orthorhombic yttrium tritelluride (Cmcm) | LAK | longitudinal speed of sound 3.06 km/s | transverse speed of sound 1.62 km/s | Debye temperature 149 K; vs measured: Debye temperature 183.8 K (single crystal, calorimetric, relaxation calorimetry)